{"compound": "α-LiGaO2", "system": "(11-20) facet, 5.8 Å thick film", "method": "HSE06@PBE", "valence band maximum below the vacuum level [eV]": 7.23}
{"compound": "Fe4Co", "space_group": "I4/m", "system": "(110) facet, 13.5 Å thick film", "method": "DFT-PBE", "surface energy per unit area [J/m^2]": 2.58}
{"compound": "CdAs", "system": "thin film exposing the (010) face, about 8 Å thick, with bismuth in place of the outermost arsenic", "method": "DFT-PBEsol", "calculated direct band gap [eV]": 0.372}
{"compound": "ordered W0.5Mo0.5N", "space_group": "P63/mmc", "method": "DFT-PBEsol", "DOS near E_F (about ±0.4 eV) [states/eV per atom]": 0.401}
{"compound": "TiSSe", "space_group": "P63mc", "system": "sheet, 1 layer", "method": "PET-MAD-S 1.6 (machine-learned potential)", "remark": "doubtful: it includes the strain energy of another functional's geometry", "formation enthalpy [eV/atom]": -1.25}
{"compound": "AgAuTe", "space_group": "Cmcm", "system": "(100) surface, 6.6 Å film", "method": "PBEsol+D3(BJ)", "conduction band minimum below the vacuum level [eV]": 3.98}
{"compound": "CaMgSi", "space_group": "Pnma", "system": "neutral magnesium antisite on the calcium site, 24-atom supercell", "method": "DFT (LDA)", "calculated energy separation between the highest filled and lowest empty states [eV]": 0.000}
{"compound": "Al3PAsSb", "space_group": "Cm", "system": "(010) facet, 4.1 Å thick film", "method": "DFT (r2SCAN)", "remark": "doubtful: it includes the strain energy of another functional's geometry", "surface energy per unit area [J/m^2]": 0.63}
{"compound": "IrGa3", "space_group": "P42/mnm", "system": "(100) facet, 9.7 Å thick film", "method": "DFT (r2SCAN)", "remark": "doubtful: it includes the strain energy of another functional's geometry", "surface energy per unit area [J/m^2]": 1.53}
{"compound": "zinc-blende MgSe", "space_group": "F-43m", "system": "(110) surface, 6.3 Å film", "method": "PBEsol+D3", "conduction band minimum below the vacuum level [eV]": 3.42}
{"compound": "ordered LiTa0.5Nb0.5O3", "space_group": "Amm2", "method": "DFT-PBEsol", "transverse acoustic velocity v_T in polycrystalline form [km s⁻¹]": 1.830, "Debye temperature (elastic) [K]": 256.6}
{"compound": "C", "space_group": "R-3m", "system": "nanosheet, layer count 1", "experimental value": "C (P63/mmc): work function = 4.8 eV (film, 7 layers, Kelvin probe force microscopy in ultra-high vacuum)", "method": "DFT (r2SCAN)", "electron work function [eV]": 4.30}
{"compound": "MoSSe", "space_group": "P63mc", "system": "nanosheet, layer count 1", "method": "PBE+D3(BJ)", "remark": "doubtful", "conduction band minimum below the vacuum level [eV]": 3.58}
{"compound": "ordered Zr0.5Ti0.5Si", "space_group": "Pmn21", "system": "(010) facet, 13.5 Å thick film", "method": "PW91", "DOS near E_F (about ±0.2 eV) [states/eV per atom]": 0.559}
{"compound": "W2PtCuAl8", "space_group": "P4/mmm", "method": "SCAN", "DOS near E_F (about ±0.4 eV) [states/eV per atom]": 0.179}
{"compound": "CdMn3Te4", "space_group": "P-3m1", "method": "DFT-PBE", "remark": "not the ground state; without LO-TO splitting", "highest phonon wavenumber at q = 0 (without LO–TO splitting) [cm⁻¹]": 160}
{"compound": "NaLi2Cu3Cl6", "space_group": "P31m", "method": "PET-OMat-S+D3(BJ) (machine-learned potential)", "bulk modulus [GPa]": 39}
{"compound": "WTiO4", "space_group": "Pmn21", "system": "(100) surface, 7.1 Å film", "method": "DFT (r2SCAN)", "DOS near E_F (about ±0.2 eV) [states/eV per atom]": 0.394}
{"compound": "TaSiC2", "space_group": "P3m1", "system": "neutral carbon antisite on the silicon site, 36-atom supercell", "method": "vdW-DF-cx", "DOS near E_F (about ±0.4 eV) [states/eV per atom]": 0.357}
{"compound": "KNaSe", "space_group": "Pnma", "method": "HSE06@PBE", "calculated direct band gap [eV]": 2.875}
{"compound": "Rb4MoS4", "space_group": "P-43m", "system": "neutral rubidium vacancy, 36-atom supercell", "method": "DFT-PBEsol", "total spin magnetic moment of the cell [Bohr magnetons]": 7, "maximum atom-resolved spin moment [Bohr magnetons]": 1.243}
{"compound": "SnPtS4", "system": "sheet", "method": "HSE03", "calculated VBM–CBM gap [eV]": 1.95}
{"compound": "Nb6AlAu", "space_group": "Pm-3", "method": "DFT (LDA)", "highest Γ-point phonon frequency of the simulation cell [cm⁻¹]": 289.5}
{"compound": "PdSi", "system": "thin film exposing the (001) face, about 12 Å thick, with aluminum in place of the outermost silicon", "method": "DFT-PBEsol", "electron work function [eV]": 4.11}
{"compound": "In5AlAs4P2", "space_group": "Pmm2", "system": "Sn substituting for In (site 2 of 3), 1 in 10", "method": "DFT (r2SCAN)", "remark": "doubtful", "substitution energy E_sub [eV]": 1.22}
{"compound": "Ru2Al3", "system": "thin film exposing the (001) face, about 7 Å thick, with germanium in place of the outermost aluminum", "method": "DFT-PBEsol", "remark": "doubtful", "DOS near E_F (about ±0.2 eV) [states/eV per atom]": 0.560}
{"compound": "Ni3GeSi2", "space_group": "Pmmn", "method": "PW91", "DOS near E_F (about ±0.4 eV) [states/eV per atom]": 0.308}
{"compound": "Zr2AlN MAX phase", "method": "DFT-PBE", "unit-cell edge length a [angstrom]": 3.253, "c-axis lattice parameter [angstrom]": 14.40}
{"compound": "PtNiSi2", "space_group": "Pmc21", "system": "(010) facet, 5.7 Å thick film", "method": "DFT (LDA)", "DOS near E_F (about ±0.2 eV) [states/eV per atom]": 0.581}
{"compound": "Hf3ZrTi2C3N3", "space_group": "P31m", "method": "rVV10", "remark": "doubtful: it includes the strain energy of another functional's geometry", "energy of mixing ΔE_mix (reference states: HfZrCN and HfTiCN, both in space group P3m1) [meV/atom]": 11.91}
{"compound": "ordered AlP0.75As0.25", "space_group": "R3m", "system": "(11-20) facet, 3.9 Å thick film", "method": "DFT-PBE", "conduction band minimum below the vacuum level [eV]": 3.74}
{"compound": "ordered Hf0.9Zr0.1", "space_group": "P-6m2", "method": "DFT-PBEsol", "unit-cell edge length a [angstrom]": 3.167, "c-axis lattice parameter [angstrom]": 25.07}